At the DFT (PBE) level, VMo₂B₆ (space group R3̄m, rhombohedral) shows a volume per atom of 9 Å^3/atom.
At the GFN1-xTB (tight binding) level, 6H-SiC (space group P63mc) (+0.8% uniaxial strain along [0001]) shows a volume per atom of 11 Å^3/atom. When unstrained SiC (6-layer polytype, P63mc) is measured, the volume is 10.36 Å³/atom (diffraction).
According to r2SCAN meta-GGA, OsO2 (space group P42/mnm) (-3% biaxial strain in the (110) plane) has a volume per atom of 10 Å^3/atom. In experiments on unstrained OsO2 (P42/mnm), the volume is 10.75 Å³/atom (diffraction).
At the rigid-ion Morse (force field) level, delafossite copper(I) aluminate (space group R3̄m, rhombohedral) (-3% equibiaxial strain in (0001)) shows a volume per atom of 9 Å^3/atom. As measured, unstrained CuAlO2 (R-3m) has a volume of 10.04 Å³/atom (diffraction).
According to PET-OMAD-S (machine-learned potential), ordered Mg₀.₅Zn₀.₅O (space group Cm, monoclinic) has a volume per atom of 12 Å^3/atom.
At the DFT (PBE) level, fluorite-type nickel disilicide shows a volume per atom of 13 Å^3/atom. As measured, it has a volume of 13.17 Å³/atom (diffraction).
At the PBEsol+D3(BJ) level, wurtzite InN (space group P63mc) (at 15 GPa) shows a volume per atom of 14 Å^3/atom. Measurements on InN (P63mc) at ambient pressure find a volume of 15.39 Å³/atom (diffraction).
According to DFT (PBEsol), B2 MgAg (space group Pm-3m) (at 15 GPa) has a volume per atom of 15 Å^3/atom. When MgAg (Pm-3m) at ambient pressure is measured, the volume is 16.85 Å³/atom (diffraction).
At the DFT (PBEsol) level, LiBaAs (space group P63/mmc) shows a volume per atom of 26 Å^3/atom.
At the r2SCAN meta-GGA level, trigonal magnesium antimonide shows a volume per atom of 26 Å^3/atom. In the lab, Mg3Sb2 (P-3m1) shows a volume of 26.18 Å³/atom (diffraction).
At the DFT (PBEsol) level, NiCuGa (space group P3m1, trigonal) shows a volume per atom of 12 Å^3/atom.
At the DFT (PBEsol) level, body-centered cubic molybdenum shows a volume per atom of 15 Å^3/atom. As measured, Mo (Im-3m) has a volume of 15.59 Å³/atom (diffraction).
According to WC, PdTe2 (space group P-3m1) (-3% uniaxial strain along [11-20]) has a volume per atom of 24 Å^3/atom. In experiments on unstrained PdTe2 (P-3m1), the volume is 23.90 Å³/atom (113 K, diffraction).
According to PET-MAD-S 1.6 (machine-learned potential), wurtzite gallium(III) nitride (space group P6₃mc, hexagonal) (under 4 GPa pressure) has a volume per atom of 11 Å^3/atom. Measurements on GaN (P63mc) at ambient pressure find a volume of 11.52 Å³/atom (diffraction).
According to TPSS, cassiterite (stannic oxide) (relaxed from the Pnnm structure) has a volume per atom of 12 Å^3/atom. Measurements on it find a volume of 11.92 Å³/atom (diffraction).
According to DFT (PBEsol), potassium tetrabromoplatinate (space group P4/mmm, tetragonal) has a volume per atom of 33 Å^3/atom.
At the DFT (PBEsol) level, Cu₂RhPt (space group I4/mmm, tetragonal) shows a volume per atom of 13 Å^3/atom.
According to r2SCAN meta-GGA, AuAg2Sn (space group P-6m2) has a volume per atom of 19 Å^3/atom.
At the DFT-LDA level, IrCu (space group P4/mmm, tetragonal) shows a volume per atom of 13 Å^3/atom.
At the DFT (PBEsol) level, NbAl (space group I4₁/amd, tetragonal) shows a volume per atom of 17 Å^3/atom.
According to PBE+D3(BJ), cubic BaF2 (space group Fm-3m) (at 2 GPa) has a volume per atom of 20 Å^3/atom. In experiments on BaF2 (Fm-3m) at ambient pressure, the volume is 19.86 Å³/atom (diffraction).
At the SevenNet-0 (machine-learned potential) level, W (space group Im-3m) shows a volume per atom of 16 Å^3/atom. Experimentally, it has a volume of 15.85 Å³/atom (298 K, diffraction).
At the MACE-MPA-0 (machine-learned potential) level, BaIn₄ (space group I4/mmm, tetragonal) shows a volume per atom of 31 Å^3/atom.
At the PBEsol+D3(BJ) level, CaMg2Bi2 (space group P-3m1) shows a volume per atom of 28 Å^3/atom. As measured, it has a volume of 29.57 Å³/atom (173 K, diffraction).
According to PET-OMat-S+D3(BJ) (machine-learned potential), Al₃P₂Sb (space group I4̄m2, tetragonal) (+0.8% equibiaxial strain in (001)) has a volume per atom of 23 Å^3/atom.
At the DFT (PBE) level, AuCd-type MoPt shows a volume per atom of 15 Å^3/atom.
According to DFT (PBEsol), LaCu₂ (space group P6/mmm, hexagonal) (under uniaxial strain of +2.4% in the [0001] direction) has a volume per atom of 20 Å^3/atom. When unstrained LaCu2 (P6/mmm) is measured, the volume is 20.76 Å³/atom (diffraction).
At the PBE+rVV10L level, A15 trimolybdenum silicide (space group Pm3̄n, cubic) shows a volume per atom of 15 Å^3/atom. As measured, it has a volume of 14.61 Å³/atom (diffraction).
At the DFT (PBE) level, Li₃Si (space group Pm3̄m, cubic) shows a volume per atom of 16 Å^3/atom.
According to DFT (PBEsol), ordered Cs₀.₇₅Na₀.₂₅Cl (space group Pm3̄m, cubic) has a volume per atom of 38 Å^3/atom.
According to r2SCAN meta-GGA, PtCoNiAl₃ (space group P4mm, tetragonal) has a volume per atom of 12 Å^3/atom.
At the r2SCAN meta-GGA level, CsCl-type TiRu shows a volume per atom of 14 Å^3/atom. In experiments on it, the volume is 14.47 Å³/atom (diffraction).